Computed values

Sn$_6$CuAu$_5$ [#164], (10-10) face, 3.7 Å film
functional: vdW-DF-C09
remark: doubtful: it includes the strain energy of another functional's geometry
E$_{surf}$: 0.93 J/m^2

NiPdCoFe$_3$ [#38]
functional: EAM (force field)
remark: without LO-TO splitting
maximum zone-center phonon frequency (no LO-TO splitting): 268 cm-1

calcium metavanadate [#12], (010) face, 3.7 Å film
functional: PBEsol
ionization potential (IP): 7.18 eV

ordered Sn$_{0.25}$Si$_{0.25}$Ge$_{0.5}$ [#160], (11-20) face, 4.1 Å film, hydrogen-capped
functional: PBEsol
ionization potential (IP): 4.95 eV

NbHfN$_2$ [#164]
functional: PET-OMat-S (machine-learned potential)
average volume per atom: 11.3 Å3/atom

ZnMnS$_2$ [#8], neutral Zn vacancy, 32-atom cell
functional: AM05
remark: doubtful
M$_{tot}$ per cell: 0.268 μB
maximum spin magnetic moment on a single atom: 4.294 μB

zinc monoxide, (10-10) face, 5.7 Å film
functional: PBE
ionization potential (IP): 5.86 eV
expt.: ionisation energy = 7.82 eV ((10-10) face)

MgCdS2 [R3m], (11-20) surface, 4.1 Å film
functional: PBEsol
electron affinity χ: 3.62 eV

PtTiSe$_2$Te$_2$ [#6], 2D sheet, 1 layer
functional: rev-vdW-DF2
remark: doubtful
electron work function: 4.49 eV

zinc silicon nitride [#160]
functional: PBEsol
computed largest energy gap near the Fermi level: 0.702 eV
computed HOMO-LUMO gap: 0.702 eV

AlGa$_2$As$_3$ [#9]
functional: PBEsol+D3
E$_f$: -0.34 eV per atom

ordered Sn$_{0.5}$Si$_{1.5}$GeN$_4$ [#6]
functional: MACE-MPA-0+D3(BJ) (machine-learned potential)
polycrystalline shear modulus in the Voigt-Reuss-Hill approximation: 75.62 GPa
Hill-averaged Young's modulus: 195.8 GPa
ω$_{max}$(Γ) of the simulation cell: 965.0 cm-1
ΔE$_{mix}$ vs. P21/m Si$_2$GeN$_4$ and P21/m Sn$_2$GeN$_4$: 56.50 meV per atom
Poisson's ratio (Voigt–Reuss–Hill average): 0.295
theoretical Vickers hardness (H$_v$, empirical model): 11.42 GPa

ordered Ge$_{1.5}$Si$_{1.5}$N$_4$ [#146], Si-site B, 1 in 6
functional: SCAN
remark: doubtful: it includes the strain energy of another functional's geometry
substitutional energy: 3.17 eV

beta-Sn3N4 [P63/m], (0001) surface, 6.9 Å film
functional: PBEsol
remark: doubtful: it includes the strain energy of another functional's geometry
E$_{surf}$: 1.63 J/m^2

titanium disilicide, (001) thin film, about 11 Å thick, with Zr for the outermost Ti
functional: PBE
electron work function: 2.99 eV

TaWSe$_2$Te$_2$ [#156], Se-site Bi (next to 3 W), 1 in 8
functional: r²SCAN
remark: doubtful
N(E) within ~0.4 eV of E$_F$: 0.483 states/eV per atom

low-temperature Sn$_2$Ni$_3$, (100) face, 7.1 Å film
functional: r²SCAN
remark: doubtful: it includes the strain energy of another functional's geometry
E$_{surf}$: 1.49 J/m^2

AuAg3 [P-6m2], neutral Ag vacancy (next to 9 Ag and 3 Au), 36-atom cell, Ag-rich
functional: PBEsol
E$_f$: 0.94 eV

RuO2 [P42/mnm], (100) surface, 8.9 Å film
functional: PBE
electron work function: 5.66 eV
expt.: RuO2 (tetragonal, P42/mnm): work function = 5.2 eV

Nb4NiSi [P4/mcc]
functional: PBEsol
N(E) within ~0.4 eV of E$_F$: 0.864 states/eV per atom

Sn$_2$SiGe$_3$ [#156]
functional: PET-MAD-S 1.6 (machine-learned potential)
lowest zone-center optical phonon frequency (negative if imaginary): 47.21 cm-1

bulk Janus 3R-MoSSe, 2D sheet, 3 layers
functional: HSE06@PBE
computed bandgap: 0.64 eV
expt.: MoSSe (P3m1): band gap = 1.96 eV (film, 1 layer, 13 K, scanning tunnelling spectroscopy)

ordered Hf$_{0.5}$Ti$_{0.5}$C [#12]
functional: PBE
N(E) within ~0.4 eV of E$_F$: 0.158 states/eV per atom

nickel diantimonide [#58], (001) face, 9.7 Å film
functional: PBE
electron work function: 4.57 eV